crystal  space group  system  theory  remark  result  experiment
Ti8Si  I4/mmm  -  r²SCAN, from the optical spectrum  -  plasma frequency ω$_{p}$ of the free electrons 2.89 eV  -
SrIn2O4  Pnma  (410) surface  r2SCAN meta-GGA  -  surface energy 1.26 J m⁻²  -
β-gallium(II) sulfide  No. 194  -  rev-vdW-DF2  -  mean atomic volume 22.0 Å³ per atom  volume = 21.57 Å³/atom (diffraction)
PtSnO$_{4}$  No. 65  -  HSE06 hybrid DFT  -  total magnetic moment per atom 0.00 μB per atom  -
kilchoanite (tricalcium disilicate)  -  -  r2SCAN meta-GGA  -  shear elastic modulus 49 GPa; Young's modulus 124 GPa  -
pyrochlore samarium stannate  -  -  r2SCAN meta-GGA  -  K$_{0}$ 184 GPa  bulk modulus = 194 GPa (polycrystal, ultrasonic resonance)
ZrNbTe4  C2/m  -  r2SCAN meta-GGA  the magnetic order is undecided  total magnetic moment per atom 0.00 μB per atom  -
Cu$_{3}$GaTe$_{4}$  No. 121  temperature: 300, grain: 20  r²SCAN+rVV10  without scattering by electrons; metallic, and in good metals electrons carry most of the heat; the lattice part leaves out scattering by electrons, so may be too high  lattice thermal conductivity along the most conductive direction at 300 K (BTE, r2SCAN) 12.70 W/m·K; r2SCAN-BTE orientationally averaged lattice thermal conductivity at 300 K in the isotopically pure limit 12.83 W/m·K; r2SCAN phonon thermal conductivity in the a direction at 300 K from Boltzmann transport theory 12.70 W/m·K; lattice thermal conductivity along the b axis at 300 K (BTE, r2SCAN) 12.70 W/m·K; κ$_{ph}$ ∥ c (300 K, BTE, r2SCAN) 12.33 W/m·K  -
ScMn$_{2}$Ga$_{5}$  No. 139  -  r2SCAN meta-GGA  -  shear elastic modulus 64 GPa; Young's modulus 155 GPa  -
chalcopyrite zinc silicon arsenide  No. 122  -  Boltzmann equation in r²SCAN+rVV10  -  coherence fraction κ$_{C}$/(κ$_{P}$ + κ$_{C}$) at 300 K from r2SCAN BTE calculations 0.71 %; anisotropy factor κ$_{lat}$(max)/κ$_{lat}$(min) at T = 300 K from the BTE with the r2SCAN meta-GGA 1.12; 300 K lattice thermal conductivity (LTC) in the lowest-κ direction from r2SCAN Boltzmann transport calculations 21.27 W/m·K; ⟨Γ/ω⟩ (phonon BTE, r2SCAN, 300 K) 0.45 %; average lattice thermal conductivity at 300 K (r2SCAN+rVV10) 23.0 W/m·K  thermal conductivity = 0.14 W/(cm K) (300 K)
Fe$_{6}$RhSi  No. 123  (112)-oriented surface  r2SCAN meta-GGA  -  WF 4.73 eV  -
Mn2GeO4  Fd-3m  -  r²SCAN+U  -  ρ 5.22 g/cm^3; formation energy ΔE$_{cp}$ relative to the most competing phases 6 meV per atom  Mn2GeO4 (δ, Sr2PbO4 type, Pbam): density = 5.69 g/cm³ (powder, X-ray density)
Zn2GeS4  I-42m  -  r2SCAN meta-GGA  -  mean atomic volume 21.3 Å³ per atom  -
Ba$_{5}$Ga$_{6}$O$_{14}$  No. 36  -  an optimally tuned hybrid (PBE-based, with a spin-orbit correction)  -  min. direct gap minus E$_{g}$ (optimally tuned hybrid DFT) 0.09 eV  -
ScAl(BO$_{3}$)$_{2}$  No. 148  -  r2SCAN meta-GGA  -  total magnetic moment per atom 0.00 μB per atom  -
calcium selenite  No. 148  -  r2SCAN meta-GGA  -  shear elastic modulus 18 GPa; Young's modulus 47 GPa  -
Zn$_{3}$TeS$_{2}$  No. 43  -  r²SCAN+rVV10  -  formation energy per atom -0.79 eV/atom  -
Mg2InN  P63/mmc  -  Meep, on r²SCAN  -  wire-grid extinction ratio (ER) at λ = 193 nm 3.9 dB; transmittance of the wire-grid polariser at a wavelength of 193 nm 17 %  -
O'3-NaNiO2  C2/m  -  r2SCAN meta-GGA  the magnetic order is undecided  largest local moment 0.83 μ_B; net magnetization 0.30 T; min(E$_{non}$-FM) − E$_{FM}$ 0.0 meV per magnetic atom  ordered moment = 1 μB (monoclinic Jahn-Teller distorted layered structure, powder, for Ni, neutron diffraction)
Er$_{3}$GaS$_{6}$  No. 36  -  r2SCAN meta-GGA  -  ion-clamped dielectric constant 6.08  -
Hf$_{2}$Zr$_{3}$N$_{4}$  No. 164  -  r2SCAN meta-GGA  -  ρ 9.57 g/cm^3; formation energy ΔE$_{cp}$ relative to the most competing phases 39 meV per atom; cohesive energy per atom 7.17 eV/atom; Fermi-level density of states 0.45 per eV per atom  -
BaCr2O4  Pmmn  -  r2SCAN meta-GGA  -  largest local moment 2.38 μ_B; net magnetization 0.00 T; min(E$_{non}$-FM) − E$_{FM}$ -36 meV per magnetic atom  -
SnB$_{4}$S$_{7}$  No. 31  -  r²SCAN+rVV10  -  mean atomic volume 16.0 Å³ per atom  -
CaPdSn$_{2}$  No. 63  (010)-oriented surface  r2SCAN meta-GGA  -  surface energy 0.62 J m⁻²  -
Sm$_{3}$Mg$_{4}$Ge$_{4}$  No. 71  no spin  r2SCAN meta-GGA  -  shear elastic modulus 37.5 GPa; Young's modulus 94.5 GPa  -
Bi(N3)3  P-1  (111) surface  r2SCAN meta-GGA  -  surface energy 0.19 J m⁻²  -
MgSiO3  P-1  (001) surface  r2SCAN meta-GGA  -  valence band maximum below the vacuum level 7.26 eV  -
YAg  No. 221  -  r²SCAN+rVV10  -  mean atomic volume 23.5 Å³ per atom  volume = 23.70 Å³/atom (diffraction)
AgAlGeO$_{4}$  No. 161  -  r2SCAN meta-GGA  -  mean atomic volume 19.3 Å³ per atom  -
Sc$_{2}$Pt$_{4}$GaGe  No. 38  -  r2SCAN meta-GGA  -  shear elastic modulus 62 GPa; Young's modulus 166 GPa  -
TiSBr  No. 59  (001)-oriented surface  r²SCAN+rVV10  -  surface energy 0.15 J m⁻²  -
Dy$_{2}$MnTcO$_{6}$  No. 14  temperature: 300  Boltzmann equation in PET-OMat, on a structure that the potential relaxed and DFT didn't  without scattering by spins  average lattice thermal conductivity at 300 K from the Boltzmann transport equation with a machine-learned potential 2.23 W/m·K; lattice contribution to the thermal conductivity at 300 K, maximum over all directions (Boltzmann transport, machine-learnt potential) 2.43 W/m·K; lattice thermal conductivity along the least conductive direction at 300 K (BTE, machine-learned potential) 1.99 W/m·K; directionally averaged lattice thermal conductivity κ$_{L}$ of the isotopically pure crystal at 300 K from the phonon BTE with an ML potential 2.23 W/m·K; lattice thermal conductivity along the a axis at 300 K from the Boltzmann transport equation with a machine learning interatomic potential 2.26 W/m·K; b-axis lattice thermal conductivity at 300 K (machine-learned interatomic potential, phonon BTE) 2.43 W/m·K  -